Calculated properties

crystal	symmetry	case	method	remark	result	lab value
W2Pd4CdAu	R-3m	2 + 2 superlattice	r2SCAN meta-GGA	-	crystal density 14.42 g/cm³; average nearest-neighbour interatomic distance 2.758 Å; a 2.825 Å; c lattice constant 110.3 Å; avg. distance from Au to its 12 NNs 2.863 Å; avg. distance from Cd to its 12 NNs 2.858 Å	-
tin ditelluride	P-3m1	-	rev-vdW-DF2	-	crystal density 6.609 g/cm³; average nearest-neighbour interatomic distance 3.070 Å; a 4.360 Å; c lattice constant 5.705 Å; avg. distance from Te to its 3 NNs 3.070 Å	-
Zn₂SeS	P4/mmm	3/3 superlattice	r2SCAN meta-GGA	-	crystal density 5.721 g/cm³; average nearest-neighbour interatomic distance 2.523 Å; a 3.679 Å; c lattice constant 15.56 Å; avg. distance from Se to its 6 NNs 2.633 Å; avg. distance from S to its 6 NNs 2.564 Å	-
MoAs2	C2/m	-	r2SCAN meta-GGA	-	crystal density 8.022 g/cm³; average nearest-neighbour interatomic distance 2.544 Å; a 9.069 Å; b-axis length 3.325 Å; c lattice constant 7.742 Å; angle between the a and c axes of the conventional cell 119.3 °	a = 9.07, b = 3.3, c = 7.73 Å (powder, X-ray diffraction, on the paper's own axes)
delafossite silver aluminate	R-3m	-	HSE06 hybrid DFT	-	crystal density 6.279 g/cm³; average nearest-neighbour interatomic distance 1.966 Å; a 2.888 Å; c lattice constant 18.33 Å; avg. distance from Al to its 6 NNs 1.920 Å	a = 2.89, c = 18.27 Å
LaYRh₂In₄	Amm2	1/1 superlattice	r2SCAN meta-GGA	-	crystal density 8.240 g/cm³; average nearest-neighbour interatomic distance 2.766 Å; a 7.984 Å; b-axis length 4.453 Å; c lattice constant 10.12 Å; ⟨dNN⟩ for La 2.733 Å	-
FeCoPt₆	Fm-3m	1/1 superlattice	DFT (PBEsol)	-	crystal density 18.83 g/cm³; average nearest-neighbour interatomic distance 2.716 Å; a 7.682 Å; avg. distance from Fe to its 12 NNs 2.716 Å; avg. distance from Co to its 12 NNs 2.716 Å	-
W₂Pt₂AlCu	P4mm	1/1 superlattice	r2SCAN meta-GGA	-	crystal density 16.11 g/cm³; average nearest-neighbour interatomic distance 2.663 Å; a 2.754 Å; c lattice constant 11.54 Å; avg. distance from Cu to its 12 NNs 2.675 Å; avg. distance from Al to its 12 NNs 2.657 Å	-
FePtCo₂Mn₄Pd₄	P1	2/2 superlattice	DFT (PBEsol)	not the ground state	crystal density 10.41 g/cm³; average nearest-neighbour interatomic distance 2.520 Å; a 4.623 Å; b-axis length 5.318 Å; c lattice constant 6.589 Å; avg. distance from Mn to its 12 NNs 2.677 Å	-
HfScRu	Pmmm	1 + 1 superlattice	r2SCAN meta-GGA	-	crystal density 9.589 g/cm³; average nearest-neighbour interatomic distance 2.828 Å; a 4.569 Å; b-axis length 4.588 Å; c lattice constant 10.72 Å; avg. distance from Hf to its 8 NNs 2.978 Å	-
Hg₂Ge₂SeS	Pmm2	1/1 superlattice	DFT (PBEsol)	doubtful	crystal density 7.741 g/cm³; c lattice constant 7.225 Å	-
HfAg	P4/nmm	-	r2SCAN meta-GGA	-	crystal density 12.37 g/cm³; average nearest-neighbour interatomic distance 2.877 Å; a 3.419 Å; c lattice constant 6.578 Å; avg. distance from Hf to its 12 NNs 3.098 Å	-
TiCo₂AsP	P3m1	3/3 superlattice	r2SCAN meta-GGA	-	crystal density 6.606 g/cm³; average nearest-neighbour interatomic distance 2.273 Å; a 3.678 Å; c lattice constant 17.49 Å; avg. distance from P to its 4 NNs 2.184 Å; avg. distance from As to its 4 NNs 2.253 Å	-
GdAlGa	P6/mmm	1 + 1 superlattice	DFT (PBEsol)	-	crystal density 6.891 g/cm³; average nearest-neighbour interatomic distance 2.755 Å; a 4.455 Å; c lattice constant 7.119 Å; avg. distance from Al to its 3 NNs 2.572 Å; avg. distance from Ga to its 3 NNs 2.572 Å	-
Ba2NiPtRu2Ge4	P-4m2	1 + 1 superlattice	r2SCAN meta-GGA	-	crystal density 7.978 g/cm³; average nearest-neighbour interatomic distance 2.629 Å; a 4.139 Å; c lattice constant 12.41 Å; avg. distance from Ni to its 4 NNs 2.399 Å; avg. distance from Pt to its 4 NNs 2.453 Å	-
Pt₂AuZn	P4/mmm	-	r2SCAN meta-GGA	-	crystal density 17.65 g/cm³; average nearest-neighbour interatomic distance 2.778 Å; a 3.979 Å; c lattice constant 3.879 Å; avg. distance from Pt to its 12 NNs 2.790 Å	-
AlGaN₂	P3m1	1/1 superlattice	HSE06 hybrid DFT	-	crystal density 4.780 g/cm³; average nearest-neighbour interatomic distance 1.902 Å; a 3.138 Å; c lattice constant 5.079 Å; avg. distance from Ga to its 4 NNs 1.935 Å; avg. distance from Al to its 4 NNs 1.898 Å	-
Li₂Nb₂FeRuPb₂	P-4m2	1/1 superlattice	HSE06 hybrid DFT	-	crystal density 10.43 g/cm³; average nearest-neighbour interatomic distance 2.692 Å; a 4.420 Å; c lattice constant 6.282 Å; avg. distance from Ru to its 8 NNs 2.738 Å; avg. distance from Fe to its 8 NNs 2.685 Å	-
TaCoIr	Pmmm	1/1 superlattice	r2SCAN meta-GGA	-	crystal density 17.08 g/cm³; average nearest-neighbour interatomic distance 2.640 Å; a 3.774 Å; b-axis length 3.779 Å; c lattice constant 11.78 Å; avg. distance from Ir to its 12 NNs 2.703 Å	-
W₂RhAg	P4/mmm	-	r2SCAN meta-GGA	-	crystal density 15.61 g/cm³; average nearest-neighbour interatomic distance 2.721 Å; a 3.849 Å; c lattice constant 4.153 Å; avg. distance from Rh to its 12 NNs 2.795 Å	-
Cr₂Co₂SiGe	P-3m1	2/2 superlattice	DFT (PBEsol)	-	crystal density 7.795 g/cm³; average nearest-neighbour interatomic distance 2.358 Å; a 4.002 Å; c lattice constant 9.907 Å; avg. distance from Ge to its 11 NNs 2.535 Å; avg. distance from Si to its 11 NNs 2.488 Å	-
YbNiPtAs₂	Cmme	1/1 superlattice	r2SCAN meta-GGA	-	crystal density 10.91 g/cm³; average nearest-neighbour interatomic distance 2.557 Å; a 5.555 Å; b-axis length 6.332 Å; c lattice constant 9.981 Å; avg. distance from Ni to its 4 NNs 2.355 Å	-
DyH3	P63/mmc	-	DFT (PBEsol)	-	crystal density 7.499 g/cm³; average nearest-neighbour interatomic distance 2.047 Å; a 3.614 Å; c lattice constant 6.482 Å; avg. distance from Dy to its 11 NNs 2.239 Å	a = 3.671, c = 6.615 Å (hexagonal, 298 K); DyH3 (hexagonal, P-3c1): density 7.12 g/cm³
TaNbN₂	Pmm2	1/1 superlattice	r2SCAN meta-GGA	-	crystal density 10.95 g/cm³; average nearest-neighbour interatomic distance 2.082 Å; a 2.912 Å; b-axis length 9.033 Å; c lattice constant 5.219 Å; avg. distance from Ta to its 3 NNs 2.119 Å	-